{"compound": "TaSTe", "space_group": "I-4m2, tetragonal", "system": "neutral Ta vacancy (VTa), supercell of 24 atoms", "method": "PBEsol", "N(E) within ~0.4 eV of EF [states/eV per atom]": 0.510}
{"compound": "Co", "space_group": "Im-3m", "method": "PBE", "N(E) within ~0.4 eV of EF [states/eV per atom]": 1.440, "spin polarization near the Fermi level [%]": -79.32, "max. atomic spin moment ms [μ_B]": 1.762, "experiment": "Co (Im-3m): ordered moment 1.7 μB (film, for Co)"}
{"compound": "Fe3Ge", "space_group": "Pm-3m", "system": "neutral Ge vacancy, 32-atom cell", "method": "PBE", "N(E) within ~0.4 eV of EF [states/eV per atom]": 0.723, "spin polarization near the Fermi level [%]": -38.77, "net spin magnetic moment per cell [μ_B]": 54.09, "max. atomic spin moment ms [μ_B]": 2.351}
{"compound": "TaMoN2", "space_group": "P3m1, trigonal", "system": "C at the N position (CN) (site 4 of 4), doped with 25% carbon", "method": "PBE", "remark": "doubtful: the average over energy may be far from the value at the Fermi level itself, and can even change the other way", "N(E) within ~0.4 eV of EF [states/eV per atom]": 0.387}
{"compound": "Pt3CuAl4", "space_group": "R3", "system": "Cd substituting for Al (next to 2 Cu and 5 Pt), 12.5% Cd", "method": "PBE", "N(E) within ~0.4 eV of EF [states/eV per atom]": 0.163}
{"compound": "TiWC2", "space_group": "R-3m, rhombohedral", "method": "LDA", "N(E) within ~0.4 eV of EF [states/eV per atom]": 0.326}
{"compound": "ordered Hf0.6Zr0.4N", "space_group": "R-3m, rhombohedral", "system": "neutral Zr vacancy (VZr), supercell of 30 atoms", "method": "r2SCAN", "N(E) within ~0.4 eV of EF [states/eV per atom]": 0.255}
{"compound": "hexagonal pentavanadium trisilicide", "system": "neutral vanadium vacancy (Vac_V) (15-fold site), supercell of 32 atoms", "method": "r2SCAN", "remark": "doubtful: a missing or small moment may come from starting with too little spin, or none", "N(E) within ~0.4 eV of EF [states/eV per atom]": 0.709}
{"compound": "Hf2CSn MAX phase", "space_group": "P63/mmc", "system": "N substituting for C, 25% N", "method": "LDA", "N(E) within ~0.4 eV of EF [states/eV per atom]": 0.372}
{"compound": "WVS4", "space_group": "P-6m2, hexagonal", "system": "Br at the S position (Br_S) (next to 3 V), doped with 25% bromine", "method": "LDA", "remark": "doubtful", "N(E) within ~0.4 eV of EF [states/eV per atom]": 0.128}
{"compound": "AlVC2", "space_group": "P3m1", "system": "Zn substituting for Al (4-fold site), under +2% of biaxial strain in the (0001) plane (on the ordered crystal's own axes), 25% Zn", "method": "r2SCAN", "N(E) within ~0.4 eV of EF [states/eV per atom]": 0.321}
{"compound": "rock-salt ScAs", "space_group": "Fm-3m", "system": "neutral Li interstitial, 32-atom cell", "method": "r2SCAN", "N(E) within ~0.4 eV of EF [states/eV per atom]": 0.138}
{"compound": "hcp titanium", "system": "neutral interstitial H atom (H_i), supercell of 36 atoms", "method": "PBEsol", "N(E) within ~0.4 eV of EF [states/eV per atom]": 1.197}
{"compound": "HfZrC2", "space_group": "P4/mmm", "system": "Ti substituting for Zr, 1 in 8", "method": "PBEsol", "N(E) within ~0.4 eV of EF [states/eV per atom]": 0.150}
{"compound": "Cr3Mo3Si2", "space_group": "R32, rhombohedral", "method": "LDA", "N(E) within ~0.4 eV of EF [states/eV per atom]": 0.653}
{"compound": "PdCu3", "space_group": "R-3m, rhombohedral", "system": "Zn at the Pd position (ZnPd), doped with 25% zinc and biaxially strained by -1% in the (111) plane", "method": "rVV10", "N(E) within ~0.4 eV of EF [states/eV per atom]": 0.294}
{"compound": "Mo3SnS8", "space_group": "P-6m2, hexagonal", "method": "rev-vdW-DF2", "N(E) within ~0.4 eV of EF [states/eV per atom]": 0.090}
{"compound": "ordered Sn0.125Si0.875", "space_group": "P3m1, trigonal", "system": "neutral Sn vacancy (VSn), supercell of 32 atoms", "method": "PBE", "N(E) within ~0.4 eV of EF [states/eV per atom]": 0.205}
{"compound": "Ta2MoCN2", "space_group": "Pm, monoclinic", "method": "PBEsol", "N(E) within ~0.4 eV of EF [states/eV per atom]": 0.142}
{"compound": "Ag", "space_group": "Fm-3m", "method": "rev-vdW-DF2", "remark": "doubtful", "N(E) within ~0.4 eV of EF [states/eV per atom]": 0.327}
{"compound": "WMoP3As", "space_group": "Cm, monoclinic", "method": "r2SCAN", "N(E) within ~0.4 eV of EF [states/eV per atom]": 0.330}
{"compound": "Al4CoRu3", "space_group": "Im-3m, cubic", "method": "r2SCAN", "remark": "doubtful", "N(E) within ~0.4 eV of EF [states/eV per atom]": 0.620}
{"compound": "Ta2NbN3", "space_group": "P-62c, hexagonal", "system": "neutral interstitial O atom (O_i), supercell of 36 atoms", "method": "PBE", "N(E) within ~0.4 eV of EF [states/eV per atom]": 0.105}
{"compound": "ordered TiSi0.5Ge0.5", "space_group": "Pmmm, orthorhombic", "system": "neutral Ti vacancy (VTi) (site 2 of 2), biaxially strained by -1.2% in the (100) plane (ordered-cell indices), supercell of 32 atoms", "method": "PBE", "N(E) within ~0.4 eV of EF [states/eV per atom]": 0.689}
{"compound": "Ag3Sn", "space_group": "P-6m2, hexagonal", "system": "Bi at the Sn position (BiSn), doped with 11.1% bismuth", "method": "LDA", "N(E) within ~0.4 eV of EF [states/eV per atom]": 0.332}
{"compound": "Nb8Ni2SnSi", "space_group": "P422, tetragonal", "method": "PW91", "N(E) within ~0.4 eV of EF [states/eV per atom]": 0.866}
{"compound": "Mn3Sn", "space_group": "P63/mmc", "method": "PBEsol", "N(E) within ~0.4 eV of EF [states/eV per atom]": 1.087, "spin polarization near the Fermi level [%]": 29.29, "max. atomic spin moment ms [μ_B]": 1.603, "experiment": "ordered moment 3 μB (for Mn, by neutron diffraction)"}
{"compound": "Ag3Ir", "space_group": "Pm-3m, cubic", "method": "LDA", "N(E) within ~0.4 eV of EF [states/eV per atom]": 0.747}
{"compound": "Si3C", "space_group": "P3m1", "system": "N substituting for C, 1 in 9", "method": "PBEsol", "N(E) within ~0.4 eV of EF [states/eV per atom]": 0.239}
{"compound": "face-centered cubic palladium", "system": "substitutional Pt impurity (PtPd), 1/27 substitution", "method": "PBE", "remark": "doubtful", "N(E) within ~0.4 eV of EF [states/eV per atom]": 1.565}
{"compound": "Ba2TaZrO6", "space_group": "P4/mmm, tetragonal", "system": "neutral Ba vacancy (VBa), supercell of 30 atoms", "method": "SCAN", "N(E) within ~0.4 eV of EF [states/eV per atom]": 0.089}
{"compound": "SnGeSi", "space_group": "P3m1, trigonal", "method": "SCAN", "N(E) within ~0.4 eV of EF [states/eV per atom]": 0.067}